Calculated properties

compound; symmetry; system; method; remark; valence band maximum below the vacuum level [eV]; observed
ZnAlGaP2I2; -; 2D sheet; PBE+D3(BJ); doubtful; 5.38; -
Sr4MgZnN4(100) surface; Cmmm, #65; film thickness 5.4 Å; DFT-LDA; -; 2.57; -
InGaP2; P3m1; (11-20) surface, 4.0 Å film; DFT-LDA; -; 5.74; -
InGaSeTe; R3m, #160; 2D sheet, 2L; HSE06 hybrid DFT; doubtful; 5.16; -
ordered WS0.5Se1.5; C2/m, #12; 2D sheet, 1-layer; HSE06@PBE; doubtful; 5.26; -
orthorhombic GeSe; -; 2D sheet, 1-layer; r2SCAN+rVV10; doubtful: it relaxed to a cell whose proportions differ from the given one's by over 8%; 4.93; GeSe (orthorhombic layered, Pnma): ionisation energy 5.48 eV (XPS)
scheelite-type RbTcO4; I41/a; (001) surface, 6.5 Å film; GGA-PBE; -; 7.09; -
ZrGeO4(100) surface; Cmmm, #65; film thickness 9.8 Å; GGA-PBE; -; 7.41; -
β-GaSe; P63/mmc; sheet, 1 layer; revPBE+D3; -; 5.70; GaSe (phase not stated): ionisation energy 5.4 eV
ordered MoS1.5Te0.5; -; 2D sheet; GGA-PBEsol; doubtful; 5.05; -
MoSeTe; P63mc, #186; 2D sheet, 1-layer; HSE06@PBE; doubtful; 4.89; -
InAlPAs; R3m; (11-20) surface, 8.2 Å film; HSE06 hybrid DFT; -; 5.70; -